Computed values

Formula, Space group, Case, Method, Result, measured
monoclinic NiBr2O6, "P2_1, monoclinic", -, r2SCAN+U, ΔHf -0.19 eV atom⁻¹, -
LaAlTeO6, P312, temperature: 300, "Boltzmann equation in PET-MAD, on a structure that the potential relaxed and DFT didn't", "wave-like tunneling fraction of κL at 300 K from the Boltzmann transport equation with a machine learning potential 2.36 %; four-phonon scattering fraction for heat-carrying phonons at 300 K (BTE, MLIP) 3.6 %; κ-weighted median phonon MFP (MLIP, BTE, 300 K) 31.8 nm; κ_lat (a axis, 300 K, MLIP-BTE) 8.70 W m-1 K-1; lattice thermal conductivity κb at 300 K from BTE calculations with an ML potential 8.70 W m-1 K-1; κL,c(300 K) from MLIP + phonon BTE 7.97 W m-1 K-1", -
monoclinic Rh8Ni3, "C2/m, monoclinic", (101)-oriented surface, DFT (r2SCAN), work function 4.57 eV, -
trigonal ScCuSe2, "P3m1, trigonal", -, hybrid DFT (HSE06), calculated band-gap energy 1.64 eV, -
Pd3USe4, Pm-3n, -, DFT (r2SCAN), density 8.42 g cm⁻³; E_compound − E_competing phases -24 meV/atom; cohesive energy 4.31 eV atom⁻¹; DOS at the Fermi level 0.29 per eV per atom, -
monoclinic TiAlYBaO6, "Cm, monoclinic", -, DD-RSH-CAM with spin-orbit coupling, calculated excess of the smallest direct bandgap over the fundamental bandgap at the DD-RSH-CAM level 0.00 eV, -
orthorhombic Na3CaFe2P3O12, "Cmcm, orthorhombic", -, "HSE06, on the structure from r2SCAN+U", optical permittivity ε_opt 2.74, -
BeSiN2, P-4m2, -, TASK, calculated TASK lowest direct band gap minus fundamental band gap 0.14 eV, -
KNaScInO4, R3m, -, DFT (r2SCAN), shear elastic modulus 66 GPa; E-modulus 164 GPa, -
half-Heusler CoZrAs, -, "gap: own, wavelength: 365, period: 100, width: 30, height: 150", "r2SCAN, with independent particles", "n (film, λ = 365 nm) 4.19; film k at 365 nm 3.28", -
monoclinic Mn5Co3O9, "P2_1, monoclinic", temperature: 300, r2SCAN+U, r2SCAN+U BTE 4ph share of heat-carrying phonon scattering at T = 300 K 14.9 %; mean free path at which the normalized cumulative κph reaches 0.5 at 300 K in r²SCAN+U BTE calculations 10.7 nm, -
orthorhombic FeSb2, "Pnnm, orthorhombic", -, DFT (r2SCAN), bulk modulus K 82 GPa, "bulk modulus = 84 GPa (orthorhombic marcasite-type, high-pressure compression experiment)"
orthorhombic MoI3, "Pmmn, orthorhombic", (001)-oriented surface, r2SCAN+rVV10, E_surf 0.15 J m⁻², -
cubic VCu3Se4, "P-43m, cubic", -, r2SCAN+rVV10, magnetization M 0.00 Bohr magnetons per atom, -
hexagonal Ca2BaSbN, "P6_3/mmc, hexagonal", -, DFT (r2SCAN), average volume per atom 26.0 Å^3/atom, -
tetragonal Re3NbTa4, "P4/mmm, tetragonal", -, DFT (PBEsol), ΔHf -0.33 eV atom⁻¹, -
hexagonal VO, "P6_3/mmc, hexagonal", -, HSEsol, average volume per atom 9.5 Å^3/atom, VO (Fm-3m): volume = 8.74 Å³/atom (diffraction)
hexagonal WO3, "P6, hexagonal", temperature: 300, DFT (r2SCAN), lattice thermal conductivity κL in the c direction at 300 K from the phonon BTE with the r2SCAN functional 9.10 W m-1 K-1, -
orthorhombic ZnRbBrCl2, "Pnma, orthorhombic", gap: G0W0, the Bethe-Salpeter equation (on r2SCAN's bands), BSE binding energy of the lowest singlet exciton 0.853 eV; energy offset ΔE of the lowest optically bright exciton from the lowest singlet state 0.000 meV; E(first non-dark singlet) − E(S1) 0.000 meV; total oscillator strength f_tot of the first bright exciton 0.68 per nm³; oscillator strength of the first bright exciton along its strongest polarization direction 2.0 per nm³; ΔEST 241.0 meV, -
trigonal Ru2PbO6, "P-31m, trigonal", -, DFT (r2SCAN), density 6.90 g cm⁻³; E_compound − E_competing phases -11 meV/atom; cohesive energy 4.78 eV atom⁻¹, -
orthorhombic Be2Si3CN4, "Cmc2_1, orthorhombic", -, hybrid DFT (HSE06), ΔHf -1.07 eV atom⁻¹, -
BaBi2O6, P-31m, -, "PBEsol, with HSE06's band energies", "weighted electron mobility μ(m*_DOS/me)^(3/2) 16 cm²/(V s); electron mobility μn parallel to c (tetragonal, trigonal or hexagonal symmetry) 34 cm²/(V s)", -
orthorhombic LaSiAsPH, "Pca2_1, orthorhombic", (110)-oriented surface, DFT (r2SCAN), E_surf 0.66 J m⁻², -
orthorhombic Pt2Pd4B, "Fddd, orthorhombic", -, DFT (r2SCAN), magnetization M 0.00 Bohr magnetons per atom, -